HSE06 predicts that SrBPO5 [P3121] has a calculated band gap of 7.42 eV.

Experiment gives DyNbO4 (monoclinic fergusonite, C2/c) a band gap of 4.9 eV (powder, 300 K, diffuse reflectance). r2SCAN predicts that tetragonal DyNbO4 [I41/a] (remark: 4f levels left out) has a calculated band gap of 4.37 eV.

HSE06 predicts that orthorhombic AgVI3 [Pnma] has a calculated band gap of 2.95 eV.

Experimentally, As4Se4 (amorphous) has an optical gap of 1.55 eV (298 K, photon energy where absorption coefficient is about 8 cm-1, optical transmission). HSE06 predicts that monoclinic As4Se4 [P21/c] has a calculated band gap of 2.12 eV.

HSE06 gives cubic Ba2AuBi [Fm-3m] a calculated band gap of 0.77 eV.

HSE06 gives Ba2HCl2F [P4/nmm] a calculated band gap of 4.87 eV.

HSE06 gives monoclinic BaSrSiSe4 [P21/m] a calculated band gap of 3.08 eV.

r2SCAN+rVV10 gives rhombohedral In3Te [R-3m] a calculated band gap of 0.00 eV.

HSE06 gives AgSbTe [Pnma] (remark: without spin-orbit coupling) a calculated band gap of 0.14 eV.

HSE06 gives triclinic Br3Cl [P-1] a calculated band gap of 2.78 eV.

GW (G0W0@HSE06) gives monoclinic InNb3O9 [P21] a calculated band gap of 4.81 eV.

r2SCAN gives Ca5Rh19P12 [P-62m] a calculated band gap of 0.00 eV.